PBE run on Ta4NbTiC4 (space group C2/m) finished: density = 11.93 g cm⁻³, mean nearest-neighbor separation = 2.172 Å, unit-cell edge length a = 14.98 Å, lattice constant b = 3.141 Å, c = 5.441 Å, β (conventional cell) = 96.95 °
PBE run on Gd3CSb (space group Pm-3m), [110], [001] shear strain component = +2.25% (remark: doubtful) finished: electronic DOS in a window of about ±0.2 eV centered on the Fermi energy = 0.881 states/eV per atom, spin polarisation near the Fermi level = -31.16 %
PBEsol run on Cu4In3GaO8 (space group P-3m1), +1.5% biaxial strain in (0001), no Poisson relaxation finished: mean nearest-neighbor separation = 1.919 Å, smallest first-neighbour distance of copper = 1.837 Å, longest Cu–X distance (X = first-shell neighbor) = 1.838 Å
optB88-vdW run on PbSnCTe (space group R3m) finished: average Fermi velocity = 3.227 10⁵ m/s
PBEsol run on ordered Ge0.3Si0.7 (space group I-4m2) finished: V/N = 21 Å³ per atom
SevenNet-0 (machine-learned potential) run on tetragonal LaOF finished: V/N = 16 Å³ per atom; vs observed: volume = 16.32 Å³/atom (diffraction)
PBE run on ReSnS2Se2 (space group P3m1) finished: magnetic moment = 0.1 μB/atom
LDA run on PbSe (space group Cmcm), +2.4% strain applied along the [100] axis (remark: without LO-TO splitting) finished: top zone-centre optical mode = 148 cm⁻¹
GLLB-SC run on Li2TaNbO6 (space group R3), -2% biaxial strain in the (0001) plane finished: calculated band gap = 6.1 eV
LDA run on Pb2CGe (space group Cm) finished: calculated band gap = 0.0 eV
rev-vdW-DF2 run on GePbCSn (space group R3m) finished: electronic DOS in a window of about ±0.2 eV centered on the Fermi energy = 0.212 states/eV per atom, average Fermi velocity = 4.956 10⁵ m/s
PET-OMAD-S (machine-learned potential) run on TaW5CN5 (space group P3m1) finished: single-crystal elastic constant C44 = 39.23 GPa, isotropic Poisson ratio (VRH) = 0.448, polycrystalline longitudinal elastic wave velocity v_l = 4.471 km s⁻¹, transverse sound velocity v_t of the polycrystalline aggregate = 1.374 km s⁻¹, elastic Debye temperature θ_D = 213.4 K
rigid-ion Morse (force field) run on BaSr2Sn3O9 (space group P4/mmm), ε_biax = +1.6% in the (001) plane finished: strain energy = 6.448 meV per atom, average in-plane normal stress (+ tensile, − compressive) = 4.574 GPa
PBEsol run on ordered Ga1.5Al0.5O3 (space group R3), +0.75% strain applied along the [0001] axis finished: strain energy = 0.456 meV per atom, σ (uniaxial, tension positive) = 2.319 GPa
PBEsol run on LaTaN2O (space group Fmmm) finished: hole effective mass (harmonic mean over directions) = 0.296 m_0
PBEsol run on ScTaO4 (space group Cmmm) (remark: doubtful) finished: electron band mass = 0.82 m_0
r²SCAN+rVV10 run on SiGe (space group Cm) (remark: doubtful: it includes the strain energy of another functional's geometry) finished: E_f = 0.0 eV per atom
GW (G₀W₀@PBE) run on ordered Zr0.25Hf0.75O2 (space group P2/m) finished: calculated minimum direct band gap = 5.528 eV
SCAN run on Li2SrGa2 (space group I4/mmm) finished: electronic DOS in a window of about ±0.2 eV centered on the Fermi energy = 0.290 states/eV per atom
MACE-MPA-0 (machine-learned potential) run on Mg3Cd2Zn3O8 (space group P3m1) (remark: without LO-TO splitting) finished: top zone-centre optical mode = 562 cm⁻¹
GFN1-xTB (tight binding) run on NaMo6Se8 (space group R-3), ε_biax = +1% in the (10-10) plane finished: V/N = 20 Å³ per atom; vs observed: unstrained NaMo6Se8 (R-3): volume = 20.66 Å³/atom (300 K, diffraction)
PBE run on Fe6Co2PtNi3 (space group Pm) finished: electronic DOS in a window of about ±0.4 eV centered on the Fermi energy = 0.947 states/eV per atom, spin polarisation near the Fermi level = -47.15 %, largest single-site spin moment (m_max) = 2.706 μB
PBE run on TiCo3 (space group I4/mmm) finished: magnetic moment = 0.8 μB/atom
PBEsol run on HfB12 (space group Fm-3m) finished: E_f = -0.2 eV per atom
PBE run on HgZn3Se2Te2 (space group P3m1), +3% biaxial strain in (0001), no Poisson relaxation finished: strain energy = 13.26 meV per atom, average in-plane normal stress (+ tensile, − compressive) = 2.649 GPa
PBEsol run on Pt3NiGe2Si2 (space group Pm), ε_biax = -3% in the (001) plane finished: electronic DOS in a window of about ±0.2 eV centered on the Fermi energy = 0.320 states/eV per atom, strain energy = 21.88 meV per atom, average in-plane normal stress (+ tensile, − compressive) = -7.948 GPa
PBEsol run on ordered AlP0.5As0.5 (space group P-4m2) finished: bulk modulus K = 79 GPa
PBE run on C14 Laves phase NbFe2 (space group P6_3/mmc), ε_biax = -4.5% in the (0001) plane (remark: doubtful) finished: magnetic moment = 0.2 μB/atom
optB86b-vdW run on Sn2PbSi (space group P21/m) finished: electronic DOS in a window of about ±0.2 eV centered on the Fermi energy = 0.112 states/eV per atom
HSE06 run on ordered Ge0.125Si0.875C (space group R3m), ε_biax = +1.6% in the (0001) plane finished: calculated minimum direct band gap = 3.745 eV
PBEsol run on MoHfCN (space group P4/mmm) finished: electronic DOS in a window of about ±0.2 eV centered on the Fermi energy = 0.594 states/eV per atom, average Fermi velocity = 5.382 10⁵ m/s
PBEsol run on ordered Ga0.5Al1.5O3 (space group R3), +4.5% strain applied along the [0001] axis finished: unit-cell edge length a = 4.793 Å, c = 13.71 Å, density = 4.504 g cm⁻³, mean nearest-neighbor separation = 1.885 Å, smallest first-neighbour distance of oxygen = 1.879 Å, longest O–X distance (X = first-shell neighbor) = 2.116 Å